Calculated properties

Cu8Ge (I4/mmm, tetragonal), +0.5% equibiaxial strain in (001) | r2SCAN | density of states within about 0.2 eV of the Fermi level: 0.276 states/eV per atom | energy relative to the unstrained cell: 0.217 meV/atom | mean in-plane stress, positive in tension: 0.716 GPa
Y2AuMg (Fm-3m), +2% biaxial strain in the (111) plane, other dimensions held | mBEEF | density of states within about 0.2 eV of the Fermi level: 0.724 states/eV per atom | mean Fermi velocity: 4.055 10⁵ m/s | energy relative to the unstrained cell: 8.524 meV/atom | mean in-plane stress, positive in tension: 2.720 GPa
Ni2CuSn (Pmmn, orthorhombic) | mBEEF | density of states within about 0.2 eV of the Fermi level: 0.495 states/eV per atom
MgLuPd4In2 (R-3m), -0.75% uniaxial strain along [0001] | PBEsol | density of states within about 0.2 eV of the Fermi level: 0.366 states/eV per atom | energy relative to the unstrained cell: 0.460 meV/atom | uniaxial stress, positive in tension: -1.348 GPa
Ni5Si (P-62m, hexagonal) | r2SCAN | density of states within about 0.2 eV of the Fermi level: 1.202 states/eV per atom
ScTiPd6 (P4/mmm, tetragonal), (001) biaxial strain, ε_∥ = +2%, ε_⊥ = 0 | OFR2 (remark: doubtful) | density of states within about 0.2 eV of the Fermi level: 0.527 states/eV per atom
ordered W0.5Mo0.5Ni (P4/mmm, tetragonal), lattice fixed to that of WMoRu2 | PBEsol | density of states within about 0.2 eV of the Fermi level: 1.103 states/eV per atom | mean Fermi velocity: 3.282 10⁵ m/s | shear modulus (Hill average): 74.85 GPa | Young's modulus (Hill average): 193.0 GPa | elastic constant C11: 287.3 GPa | elastic constant C12: 72.55 GPa
Fe2CoNi (P4/mmm, tetragonal) | r²SCAN+SOC | density of states within about 0.2 eV of the Fermi level: 0.854 states/eV per atom | largest spin moment on one atom: 2.849 μB | largest orbital moment on one atom, in size: 0.066 μB
MnFeCo2Ni4 (Pmm2, orthorhombic), (001) biaxial strain, ε_∥ = -4.5%, ε_⊥ = 0 | LDA | density of states within about 0.2 eV of the Fermi level: 1.214 states/eV per atom | spin polarisation near the Fermi level: 12.97 % | largest spin moment on one atom: 2.638 μB
Ir2AgCuAl6 (P3m1, trigonal) | rMS-RPBEl | density of states within about 0.2 eV of the Fermi level: 0.246 states/eV per atom
Y2CrNiGe4 (Amm2, orthorhombic) | r2SCAN (remark: not the ground state) | density of states within about 0.2 eV of the Fermi level: 0.373 states/eV per atom | spin polarisation near the Fermi level: -4.02 % | largest spin moment on one atom: 3.339 μB
HfV2SiC4 (P3m1, trigonal), under 16 GPa | TPSS | density of states within about 0.2 eV of the Fermi level: 0.607 states/eV per atom
Nb8Re (I4/mmm, tetragonal), under 12 GPa | GAM | density of states within about 0.2 eV of the Fermi level: 1.088 states/eV per atom
LaPd4Al3 (C2/m, monoclinic), +2% equibiaxial strain in (0001) | WC | density of states within about 0.2 eV of the Fermi level: 0.511 states/eV per atom
Ta2MoCrN4 (P-6m2) | PBEsol | density of states within about 0.2 eV of the Fermi level: 0.425 states/eV per atom | shear modulus (Hill average): 222.3 GPa | Young's modulus (Hill average): 552.1 GPa | elastic constant C11: 613.2 GPa | elastic constant C12: 196.1 GPa | elastic constant C13: 202.8 GPa
Cs2Cd2SbBi (P4mm, tetragonal) | LDA | density of states within about 0.2 eV of the Fermi level: 0.111 states/eV per atom
USbTe (I4/mmm) | PBEsol+SOC | density of states within about 0.2 eV of the Fermi level: 1.768 states/eV per atom | largest spin moment on one atom: 1.897 μB | largest orbital moment on one atom, in size: 2.931 μB; vs measured: USbTe (tetragonal P4/nmm): ordered moment 1.93 μB (single crystal, for U, magnetization)
Hf3Mn2Pd (P4/mmm), +2% biaxial strain in the (110) plane | WC | density of states within about 0.2 eV of the Fermi level: 0.602 states/eV per atom
Sc3Zn4 (I4/mmm, tetragonal) | LDA | density of states within about 0.2 eV of the Fermi level: 0.887 states/eV per atom
Ru2CoNi2Al3 (R3m, rhombohedral), +3% [1-100] uniaxial strain, lateral dimensions fixed | r2SCAN | density of states within about 0.2 eV of the Fermi level: 0.568 states/eV per atom | spin polarisation near the Fermi level: -53.76 % | largest spin moment on one atom: 2.200 μB | energy relative to the unstrained cell: 11.39 meV/atom | uniaxial stress, positive in tension: 9.374 GPa
FePt2Ni (P4/mmm, tetragonal), sheared by +2.25% between the [110] and [001] axes | r²SCAN-L | density of states within about 0.2 eV of the Fermi level: 0.784 states/eV per atom | mean Fermi velocity: 3.497 10⁵ m/s | spin polarisation near the Fermi level: -57.29 % | largest spin moment on one atom: 3.233 μB | energy relative to the unstrained cell: 2.187 meV/atom | shear stress: 2.338 GPa
Ca6Cd2N (Fm-3m, cubic), (111) biaxial strain, ε_∥ = +1%, ε_⊥ = 0 | BEEF-vdW | density of states within about 0.2 eV of the Fermi level: 0.809 states/eV per atom | energy relative to the unstrained cell: 1.173 meV/atom | mean in-plane stress, positive in tension: 0.688 GPa
BaCaIrZn6 (P3m1, trigonal) | PBEsol | density of states within about 0.2 eV of the Fermi level: 0.444 states/eV per atom
CoCuAl2 (I4/mmm), +2% uniaxial strain along [110] | LAK | density of states within about 0.2 eV of the Fermi level: 0.476 states/eV per atom